Ba2ZnS3 (space group Pnma), -1.5% biaxial strain in the (001) plane / PET-OMat-S (machine-learned potential) / volume: 27.0 Å³ per atom [measured: unstrained Ba2ZnS3 (Pnma): volume = 26.74 Å³/atom (diffraction)]
Sm₄FeIn (space group F4̄3m, no. 216) / PBE / volume: 26.9 Å³ per atom
ordered Hf₀.₂₅Zr₀.₂₅Ti₀.₅O₂ (space group P422, no. 89), uniaxially strained by -1.5% along [110] / PBEsol / volume: 10.3 Å³ per atom
Au₅Ag (space group P2/m, no. 10), under biaxial strain of +2.4% in the (001) plane / PBEsol / volume: 17.4 Å³ per atom